First-principles data

Crystal; Space group; Case; Functional; Remark; Result; experimental value
I6Mn2Pb; C2/m, monoclinic; -; PBEsol0; -; highest spin moment of any atom 4.705 μ_B; -
Ba2CaSe3; P-3m1; -; PET-OMat-S (machine-learned potential); without LO-TO splitting; ω_max(Γ) 204 cm^-1; -
Ba2O5RbTa; Immm, orthorhombic; +0.8% biaxial strain in the (010) plane; r2SCAN meta-GGA; -; "energy difference ΔE with respect to the unstrained lattice 1.451 meV/atom; ⟨σ_∥⟩ (tension positive) 1.613 GPa"; -
CaO2; Cmcm, orthorhombic; -; HSE06 hybrid DFT; -; calculated minimum direct band gap 5.086 eV; -
KAsF4; C2; -; HISS; -; calculated band gap 7.03 eV; -
Pb2TeI2; R-3m; -; vdW-DF3-opt2; without LO-TO splitting; ω_max(Γ) 114 cm^-1; -
PtRhScZn; F-43m, cubic; -; r2SCAN meta-GGA; -; formation energy -0.95 eV per atom; -
Mg2STe3Zn2; Pmm2, orthorhombic; -; r2SCAN+D4; -; volume per atom 28.0 Å³/atom; -
Mg2Se3Te3Zn4; P3m1, trigonal; on the lattice of Cd2Zn4Se3Te3; r2SCAN+rVV10; -; calculated band gap 1.09 eV; -
As2Ba4BrH; R-3m, rhombohedral; -; PET-OMAD-S (machine-learned potential); -; "elastic stiffness constant C44 17.71 GPa; Hill-averaged Poisson ratio 0.252; polycrystalline longitudinal sound velocity 2.961 km/s; polycrystalline shear wave velocity 1.705 km/s; Θ_D (elastic) 173.5 K"; -
OSn; Pca21, orthorhombic; -; DD-PBE0; -; calculated band gap 2.45 eV; OSn (P4/nmm): band gap 0.7 eV
In3Al2P5; I-4m2; +2% biaxial strain in the (001) plane; HISS; -; calculated band gap 2.29 eV; In3Al2P5 (alloy, P63mc): band gap 2.23 eV (nanostructure, 300 K, photoluminescence)
InNaSTe; Cc, monoclinic; -; DFT (PBEsol); without LO-TO splitting; ω_max(Γ) 312 cm^-1; -
AsB2KO6; R-3, rhombohedral; -; HSE06+BSE; -; "binding energy of the lowest Q = 0 exciton 1.575 eV; lowest bright exciton energy 4.644 eV; index of refraction at 589 nm (excitons included) 1.757"; -
Cu2YBiO6; R3; -; PET-OMat-S (machine-learned potential); -; bulk modulus 117 GPa; -
Al3Cu2Mo; P4/mmm, tetragonal; -; PET-MAD-S 1.6 (machine-learned potential); -; bulk modulus 138 GPa; -
AgSiZn5; P4/mmm, tetragonal; -; MS-PBEl; -; volume per atom 15.8 Å³/atom; -
CdGa2Se4; P-42m; -; BLYP; doubtful; "⟨ε_∞⟩ 7.423; directionally averaged long-wavelength refractive index 2.724"; CdGa2Se4 (I-4): electronic permittivity 6.7 (in the basal plane)
CaGeN; P4/nmm, tetragonal; -; DFT (PBEsol); -; "density of states within about 0.2 eV of the Fermi energy 0.170 states/eV per atom; Drude ħω_p (rms average over x, y and z) 5.529 eV; ab-plane unscreened plasma frequency 6.642 eV; Drude ħω_p (c-axis component) 1.859 eV; mean ρ_0 × λ over crystal directions 17.79 10⁻¹⁶ Ω m²; in-plane ρλ product 12.57 10⁻¹⁶ Ω m²"; -
scheelite-type BaO4W; I41/a, tetragonal; -; DFT (PBEsol); -; volume per atom 16.4 Å³/atom; -
Sc2Se; P4/nmm, tetragonal; on the lattice of Sc2S; MACE-MPA-0 (machine-learned potential); without LO-TO splitting; ω_max(Γ) 238 cm^-1; -
AgSiY; P-6m2, hexagonal; -; DFT (PBEsol); -; formation energy -0.60 eV per atom; -
AgBa2O6Sb; I4/m, tetragonal; -; r2SCAN meta-GGA; without LO-TO splitting; ω_max(Γ) 679 cm^-1; -
I6SnZr; R-3, rhombohedral; -; r2SCAN meta-GGA; -; frequency of the lowest Γ-point optical mode (negative values denote imaginary frequencies) 20.18 cm^-1; -
CaGePRu2; I4mm, tetragonal; -; HISS+SOC; -; volume per atom 16.6 Å³/atom; -
Ba2CuZn; R3m, rhombohedral; at 1.5 GPa; DFT (PBEsol); without LO-TO splitting; ω_max(Γ) 167 cm^-1; -
B4GaP5; R3m, rhombohedral; -; HSE06 hybrid DFT; -; volume per atom 13.1 Å³/atom; -
CuHf2Pd; P4/mmm, tetragonal; -; DFT (PBEsol); -; bulk modulus 154 GPa; -
In2PBi; I-42d; -; DFT (PBEsol); -; volume per atom 30.9 Å³/atom; -
MgO8S2Sr; R-3, rhombohedral; -; r2SCAN meta-GGA; -; frequency of the lowest Γ-point optical mode (negative values denote imaginary frequencies) 102.6 cm^-1; -
Ir3Mg; Imm2, orthorhombic; -; optPBE-vdW; without LO-TO splitting; ω_max(Γ) 327 cm^-1; -
wurtzite-kesterite Ag2S4SnZn; -; -; AK13; -; "⟨ε_∞⟩ 5.476; directionally averaged long-wavelength refractive index 2.340"; -